Formula & Space group & Case & Method & Remark & Highest zone-center phonon frequency [cm-1] & expt. \\
\hline
Pr2CuN3 & Immm & - & SevenNet-0 (machine-learned potential) & without LO-TO splitting & 560 & - \\
ZnHg5S2Te4 & P3m1 & - & DFT (PBEsol) & without LO-TO splitting & 261 & - \\
Nb2Fe3Mo & R-3m & - & HSE06 hybrid DFT & without LO-TO splitting & 320 & - \\
carbon disulfide (CS2) & Pnma & - & HSE06+D3 & without LO-TO splitting & 1574 & CS2 (Cmce): highest zone-centre phonon 1530 cm⁻¹ (ATR infrared) \\
HfZrV4 & Cm & - & PET-OMAD-S (machine-learned potential) & without LO-TO splitting & 287 & - \\
TiAg2Al & P4/mmm & - & EAM (force field) & doubtful: it relaxed to a cell whose proportions differ from the given one's by over 8%; without LO-TO splitting & 243 & - \\
Mg3Ru2In2 & R-3m & - & MACE-MPA-0 (machine-learned potential) & without LO-TO splitting & 273 & - \\
C4F6 & R-3m & (0001) plane strained biaxially by +1% & PBEsol+D3(BJ) & without LO-TO splitting & 2340 & - \\
CaSnZn2O4 & P2/m & - & MACE-MPA-0 (machine-learned potential) & without LO-TO splitting & 451 & - \\
LuWO4 & Cmmm & - & DFT (PBEsol) & without LO-TO splitting & 790 & - \\
ScLaSe3 & P21/m & - & SevenNet-l3i5 (machine-learned potential) & without LO-TO splitting & 293 & - \\
MoAgCl6 & R-3 & - & PET-OMat-S (machine-learned potential) & without LO-TO splitting & 335 & - \\
Cs3H2F & Immm & - & PBEsol+D3 & without LO-TO splitting & 635 & - \\
CoPd7 & Fm-3m & - & PET-OMat-S (machine-learned potential) & without LO-TO splitting & 229 & - \\
C8H4N2S2 & P21/c & P = 4 GPa & rVV10 & without LO-TO splitting & 3164 & - \\
BaBi2O4 & Fd-3m & - & MACE-MPA-0 (machine-learned potential) & without LO-TO splitting & 462 & - \\